First-principles data

According to PBEsol, TaTi5WCo5 (space group Imm2) has a mean atomic volume of 13 Å³ per atom.

According to MACE-MPA-0+D3(BJ) (machine-learned potential), neutral V_In (site 2 of 7) in In7GaTe2Se6 (space group Pm) (32-atom cell, from the pure elements) has a formation energy of 1.9 eV.

According to HSEsol, the (001) Co4GaSe8 surface (space group F-43m) (10.0 Å film) has a calculated E_gap of 0.0 eV.

At the PET-OMat-S (machine-learned potential) level, Sr4Pd8BiSb3 (space group Fmm2) shows a ΔHf of -0.7 eV/atom.

According to r2SCAN, Ag_Pd (site 1 of 2) in D022 VPd3 (1 in 24) has an electronic DOS in a window of about ±0.4 eV centered on the Fermi energy of 0.808 states/eV per atom, a spin polarisation near the Fermi level of 40.54 % and a maximum local spin moment of 1.341 μ_B.

Experiment gives CaAlSi (P-6m2) a band gap of 0 eV (a metal, no gap). At the LDA level, CaAlSi (space group I41md) shows a calculated E_gap of 0.0 eV.

According to r2SCAN, Cu3AgHg2Si2S8 (space group P1) has an average electron effective mass of 0.19 m0.

At the WC level, S_N (next to 1 Ta and 5 Zr) in Zr5TaN6 (space group Pm) (1 in 12) (remark: doubtful: it includes the strain energy of another functional's geometry) shows an energy of substitution of 2.7 eV.

At the WC level, Mo_W in monoclinic double perovskite Sr2CoWO6 (1 in 4) shows a total magnetization of the cell of 12 μ_B and a maximum local spin moment of 2.558 μ_B.

According to PBEsol, a neutral Rh vacancy (next to 2 Ir and 10 Rh) in IrRh7 (space group Fm-3m) (32-atom cell) has an electronic DOS in a window of about ±0.4 eV centered on the Fermi energy of 1.322 states/eV per atom.

According to PET-OMAD-S (machine-learned potential), HfZr3N4 (space group P4/mmm) has a C44 of 99.79 GPa, an isotropic Poisson ratio (VRH) of 0.266, an isotropic aggregate VP of 6.953 km/s, a shear sound speed (polycrystalline) of 3.929 km/s and a Debye temperature (elastic) of 573.5 K.

According to LDA, a neutral O vacancy in a sheet of VOF3 (40-atom cell) (remark: doubtful) has an IP of 7.0 eV.

When NiWO4 (P2/c) is measured, the ordered moment is 2.25 μB (single crystal, for Ni, single-crystal neutron diffraction). At the AM05+U level, NiWO4 (space group P2/c) (remark: not the ground state) shows a maximum local spin moment of 1.793 μ_B.

At the PBEsol level, Zr2CoRuSi2 (space group C2/m) (remark: doubtful: it relaxed to a cell whose proportions differ from the given one's by over 8%) shows a mean atomic volume of 15 Å³ per atom.

According to rev-vdW-DF2, CuAgBiF8 (space group Cm) has a density of 5.403 g/cm3, an average nearest-neighbour interatomic distance of 1.970 angstrom, a lattice parameter along the a axis of 9.341 angstrom, a lattice parameter b of 7.131 angstrom, a cell length c of 4.962 angstrom and a lattice angle β of the conventional cell of 98.08 deg.

According to HSE06, In substituting for Si (6-fold site) in HfGe2Si3N8 (space group C2/m) (1 in 6) (remark: doubtful: it includes the strain energy of another functional's geometry) has an energy of substitution of 5.0 eV.

At the r2SCAN level, a neutral Al vacancy in Zr5AlSb3 (space group P63/mcm) (36-atom cell) shows an electronic DOS in a window of about ±0.4 eV centered on the Fermi energy of 0.519 states/eV per atom.

According to r2SCAN, Mg7ZnSeTe7 (space group Pmm2) has an average electron effective mass of 0.21 m0.

At the r2SCAN level, neutral V_Ag in AgGa7 (space group Fm-3m) (32-atom cell) shows an electronic DOS in a window of about ±0.4 eV centered on the Fermi energy of 0.366 states/eV per atom.

At the PBEsol level, neutral V_Pd (next to 2 Ni, 2 Pd and 6 Si) in IrPd3Ni4Si8 (space group Cm) (32-atom cell, from the pure elements) shows a formation energy of 2.2 eV.

At the rMS-RPBEl level, Ag substituting for Mg in BaSrMgIn (space group F-43m) (1 in 8) (remark: doubtful: it includes the strain energy of another functional's geometry) shows an energy of substitution of -0.2 eV.

At the BEEF-vdW level, VPd2Cu (space group Fmmm) shows an electronic DOS in a window of about ±0.4 eV centered on the Fermi energy of 0.793 states/eV per atom and a maximum local spin moment of 1.437 μ_B.

At the HSE06 level, Mg2Sc2Ag3 (space group R-3m) (remark: doubtful: it includes the strain energy of another functional's geometry) shows a ΔHf of -0.2 eV/atom.

At the r2SCAN level, Se_Bi in Li2Ba2SbBi (space group P-6m2) (1 in 4) shows a calculated widest band gap in the vicinity of the Fermi level of 1.102 eV and a calculated electronic gap between occupied and empty levels of 0.000 eV.

According to PBEsol, a neutral Ta vacancy in TaWCN (space group P-6m2) (32-atom cell, from the pure elements) has a formation energy of 4.0 eV.

At the HSE06 level, Mn_Ni in B2 NiAl (1 in 16) shows an energy of substitution of 2.7 eV.

According to MS-B86bl, In3Ga3PSb5 (space group Cm) has a calculated electronic gap between occupied and empty levels of 0.082 eV.

At the LAK level, Sc_Sr in monazite-type SrSeO4 (1 in 4) (remark: doubtful) shows a calculated widest band gap in the vicinity of the Fermi level of 1.562 eV.

According to r2SCAN+D3(BJ), Cr_Sb in tellurantimony (Sb2Te3) (1 in 14) has a total magnetization of the cell of 3 μ_B and a maximum local spin moment of 3.305 μ_B.

At the BEEF-vdW level, In_V in A15 V3Pd (1 in 24) (remark: doubtful: it includes the strain energy of another functional's geometry) shows an energy of substitution of 0.5 eV.

At the LDA level, the (001) Zr2MoSi6 surface (space group C222) (6.7 Å film) (remark: doubtful: it includes the strain energy of another functional's geometry) shows a surface formation energy of 2.0 J m⁻².

At the r2SCAN+D3(BJ) level, S_Se in a sheet of MgPSe3 (1 in 24) shows a calculated widest band gap in the vicinity of the Fermi level of 2.533 eV and a calculated electronic gap between occupied and empty levels of 2.533 eV.